WSn₂S₆ (space group C2/m), +1% [010] uniaxial strain
functional: rev-vdW-DF2
calculated band-gap energy: 0.00 eV

zinc-blende beryllium sulfide, (111)-plane biaxial strain: +1.5%, cell clamped out of plane
functional: DFT (PBEsol)
calculated band-gap energy: 2.91 eV
experimental value: unstrained BeS (F-43m): band gap = 5.5 eV

VPd₇ (space group Fm-3m)
functional: MACE-MPA-0 (machine-learned potential)
remark: without LO-TO splitting
maximum zone-center phonon frequency (no LO-TO splitting): 228 1/cm

YPd₂In₃ (space group P6/mmm)
functional: HSE06 hybrid DFT
D(E) averaged from about 0.2 eV below to about 0.2 eV above EF: 0.363 states/eV per atom

cadmium metastannate (space group R-3c), biaxial ε∥ = +2%, (0001) plane
functional: r2SCAN meta-GGA
median optical excitation energy: 8.149 eV
mean in-plane stress σ∥ (positive = tensile): 7.084 GPa

Ir₁₂Co₂Ni (space group I4/m)
functional: DFT (PBEsol)
lattice constant a: 5.965 Å
c-axis lattice parameter: 11.31 Å
calculated density: 20.50 g/cm3
mean nearest-neighbour (NN) spacing: 2.644 Å
distance from iridium to the closest atom in its first coordination shell: 2.638 Å
longest Ir bond length in the first coordination shell: 2.711 Å

stannous chloride (space group Pnma), lattice fixed to that of SnBr₂
functional: HLE17
calculated band-gap energy: 3.76 eV
experimental value: unstrained SnCl2 (Pnma): band gap = 3.9 eV

hanawaltite (Hg₇O₃Cl₂), biaxial ε∥ = +1%, (001) plane
functional: HSE06 hybrid DFT
calculated minimum direct band gap: 1.905 eV
energy relative to the unstrained structure: 1.016 meV per atom
mean in-plane stress σ∥ (positive = tensile): 0.678 GPa

LiCdSeH (space group R-3m)
functional: HSE06 hybrid DFT
calculated density: 4.326 g/cm3
mean nearest-neighbour (NN) spacing: 2.226 Å
lattice constant a: 4.071 Å
c-axis lattice parameter: 31.99 Å
average distance from the Cd site to its first coordination shell: 1.800 Å

Tl₂CdSiS₄ (space group I-42m), lattice fixed to that of Tl₂CdGeS₄
functional: WC
calculated band-gap energy: 0.99 eV

Cd₅SSeTe₃ (space group Cm), biaxial ε∥ = +4.5%, (001) plane
functional: DFT (PBEsol)
mean in-plane stress σ∥ (positive = tensile): 1.843 GPa

B-tantala, biaxial ε∥ = -1%, (100) plane
functional: CHGNet 0.3.0 (machine-learned potential)
energy relative to the unstrained structure: 1.659 meV per atom
mean in-plane stress σ∥ (positive = tensile): -2.200 GPa

InBPSb (space group Pmmm)
functional: PET-OMAD-S (machine-learned potential)
softest optical mode frequency at q = 0 (negative if unstable): -137.8 1/cm

RuTi₂NbN₄ (space group R3m)
functional: DFT (PBEsol)
D(E) averaged from about 0.2 eV below to about 0.2 eV above EF: 0.322 states/eV per atom

rutile vanadium dioxide (space group P4₂/mnm)
functional: MACE-MPA-0 (machine-learned potential)
volume: 10.3 Å³/atom
experimental value: volume = 9.77 Å³/atom (diffraction)

Cu4Zn2SiGeSe4Te4 (space group Amm2)
functional: HLE16
remark: doubtful: the gap is so narrow that the bands may be inverted
electron effective mass m*: 0.14 m_e

LiH₃N₃C₃Se₃Cl (space group R3m), at a pressure of 4 GPa
functional: HSE06+D3
remark: doubtful: two programs disagree under rev-vdW-DF2
distance from hydrogen to the closest atom in its first coordination shell: 1.019 Å
longest H bond length in the first coordination shell: 1.019 Å

ScPtNiCu (space group Pmmm)
functional: PET-OMat-S (machine-learned potential)
volume: 14.3 Å³/atom

NiPt (space group P2/m), +2% [001] uniaxial strain
functional: MACE-MPA-0 (machine-learned potential)
volume: 13.6 Å³/atom

Ta₂Ru₃ (space group C2/m)
functional: optB88-vdW
D(E) averaged from about 0.2 eV below to about 0.2 eV above EF: 0.968 states/eV per atom

BaAg₂HfSe₄ (space group I222)
functional: DFT (PBEsol)
mh* (harmonic average over directions): 0.276 m_e
shear modulus (VRH average): 9.02 GPa
VRH Young's modulus: 24.96 GPa
isotropic Poisson ratio (VRH): 0.384
polycrystalline longitudinal sound velocity: 2.704 km s⁻¹

InHCl2 (space group P21/m)
functional: vdW-DF-cx
volume: 26.5 Å³/atom

CeNiHg (space group P-62m)
functional: r2SCAN meta-GGA
D(E) averaged from about 0.2 eV below to about 0.2 eV above EF: 1.387 states/eV per atom

KAlSiO4 (space group I-4), -0.5% biaxial strain in the (001) plane
functional: HSE06 hybrid DFT
lattice constant a: 5.312 Å
c-axis lattice parameter: 7.651 Å
calculated density: 2.433 g/cm3
mean nearest-neighbour (NN) spacing: 1.803 Å
distance from potassium to the closest atom in its first coordination shell: 2.793 Å
longest K bond length in the first coordination shell: 2.793 Å
experimental value: unstrained KAlSiO4 (kalsilite, hexagonal, P63): density = 2.61 g/cm³ (specific gravity of mineral)

RbSiO (space group I4/mmm)
functional: DFT-LDA
formation energy: -1.08 eV/atom

Ag₅PdAl₉ (space group R3), biaxial ε∥ = +3.6%, (10-10) plane
functional: HSE06 hybrid DFT
calculated band-gap energy: 0.00 eV

BaLa₂O₄ (space group Cmcm), -0.75% [100] uniaxial strain
functional: r²SCAN0
calculated minimum direct band gap: 5.103 eV

LaRhZn (space group P-62m)
functional: SevenNet-0 (machine-learned potential)
formation energy: -0.68 eV/atom

Cs2GeCl5Br (space group I4mm), -1.5% uniaxial strain along [001]
functional: PET-OMAD-S (machine-learned potential)
volume: 30.1 Å³/atom

Pb₄Zn₃Se₇ (space group R3m), at a pressure of 4 GPa
functional: r2SCAN meta-GGA
D(E) averaged from about 0.4 eV below to about 0.4 eV above EF: 0.076 states/eV per atom

YAu₄In (space group Cmmm), lattice fixed to that of YZn₄In
functional: r2SCAN meta-GGA
mean nearest-neighbour (NN) spacing: 2.699 Å
average distance from the Au site to its first coordination shell: 2.781 Å

Ta₅Mo₃N₈ (space group Amm2)
functional: MACE-MPA-0 (machine-learned potential)
formation energy: -0.73 eV/atom